monoclinic WO3 (P21/c); r²SCAN; volume: 13 Å³/atom; vs experiment: volume = 13.24 Å³/atom (diffraction)
Mg₂Ti₃O₈(001) (P-1); r²SCAN; surface energy: 0.9 J/m2
Ca₃YO₄(100) (I4/mmm); GGA-PBEsol; surface energy: 0.7 J/m2
CrTiSbO₆ (P312); a learned potential, harmonic, on a structure that the potential relaxed and DFT didn't; lowest optical phonon at Γ (negative if imaginary) by a learned potential: 164 cm⁻¹; highest phonon at Γ without the LO shift by a learned potential: 789 cm⁻¹; lowest phonon among the waves that double the cell (negative if imaginary) by a learned potential: 115 cm⁻¹; most imaginary phonon (negative, or 0 if there is none) by a learned potential: 0 cm⁻¹; top of the phonon spectrum by a learned potential: 827 cm⁻¹; mean phonon frequency by a learned potential: 428 cm⁻¹
AgO(121) (P4₂/m); r²SCAN; surface energy: 0.6 J/m2
ScPtBe (Cmcm); r²SCAN; density: 8.94 g/cm³; energy above competing phases: 37 meV/atom; cohesive energy: 5.43 eV/atom; states at Fermi level: 0.52 per eV per atom
Ag₂SiSeS₂(100) (Cmc2₁); r2SCAN+rVV10; surface energy: 0.3 J/m2
Ni₂CuZn₂Al₁₀ (Amm2); GGA-PBEsol; net moment: 0.0 μB/atom
CuGaGeSiAsP₃ (P1); an optimally tuned hybrid (PBE-based, with a spin-orbit correction); calculated excess of the least direct gap over the band gap, by the optimally tuned hybrid: 0.21 eV
Ta3BC2 (P-3m1), spin-orbit: if heavy; the bands' velocities (r2SCAN, with PBEsol's spin-orbit correction); plasma energy in r2SCAN, with any correction for spin-orbit coupling: 6.56 eV
zinc-blende BePo (F-43m), temperature: 300; r²SCAN; lattice thermal conductivity in its best direction at 300 K by the Boltzmann equation in r2SCAN: 49.21 W/(m K); mean lattice thermal conductivity with one isotope of each element at 300 K by the Boltzmann equation in r2SCAN: 49.21 W/(m K); share of the heat-carrying phonons' scattering that is by four-phonon collisions at 300 K by the Boltzmann equation in r2SCAN: 11.9 %; free path beyond which half of the heat is carried at 300 K by the Boltzmann equation in r2SCAN: 152.5 nm; lattice thermal conductivity along a at 300 K by the Boltzmann equation in r2SCAN: 49.21 W/(m K); lattice thermal conductivity along b at 300 K by the Boltzmann equation in r2SCAN: 49.21 W/(m K)
K₂NaTeSe₂Cl(010) (Amm2); r2SCAN+rVV10; surface energy: 0.3 J/m2
Ga2Sn2GeO3N4 (P63/mmc); r²SCAN; energy of formation: -0.7 eV/atom
MgNiO₂ (I4₁/amd); r2SCAN+U; calculated least direct gap: 4.05 eV
ErIrBe₄ (F-43m); HSE (remark: 4f levels left out); calculated band gap: 1.2 eV
OF₂ (Aea2); BSE on r2SCAN; linear dichroism of the F K edge: 4.06 Mb; depth of the F K edge's first peak under the conduction band by the Bethe-Salpeter equation: 9.0 eV
InSi₂P (P2₁/m); r²SCAN; electronic permittivity by r2SCAN: 11.22
SOF₂ (Cm); r2SCAN+rVV10; net moment: 0.0 μB/atom
AgHg₂AlTe₄ (I-42m); r2SCAN+rVV10; energy of formation: -0.3 eV/atom
Ca₂CrVO₆ (P2₁/c); r2SCAN+U; volume: 11 Å³/atom
ReNiB (Pnma); r²SCAN; density: 14.22 g/cm³; energy above competing phases: 36 meV/atom; cohesive energy: 6.38 eV/atom; states at Fermi level: 0.46 per eV per atom
MgAlSiP₃(010) (Cc); r²SCAN; ionization energy: 5.6 eV
Cs3GaOS2 (P21/c), (11-1) surface; r²SCAN; surface energy: 0.2 J/m2
CaMo2O4 (Pnma), temperature: 300; r2SCAN+U; share of the heat-carrying phonons' scattering that is by four-phonon collisions at 300 K by the Boltzmann equation in r2SCAN+U: 6.6 %; free path beyond which half of the heat is carried at 300 K by the Boltzmann equation in r2SCAN+U: 31.5 nm